Computed values

Compound  Space group  Method  Remark  Result  experiment
SiV  #216  PBE+D2  doubtful: it includes the strain energy of another functional's geometry  energy relative to the Cmmm structure 1413 meV/atom  -
H₂O₄S  #19  r2SCAN+rVV10  doubtful  hole mass (harmonic mean over directions) 4.730 m_e  -
Ag₂In  #38  vdW-DF  -  energy of formation 0.03 eV/atom  -
α-Ta  -  SCAN  -  volume 17.5 Å³/atom  volume = 18.06 Å³/atom (diffraction)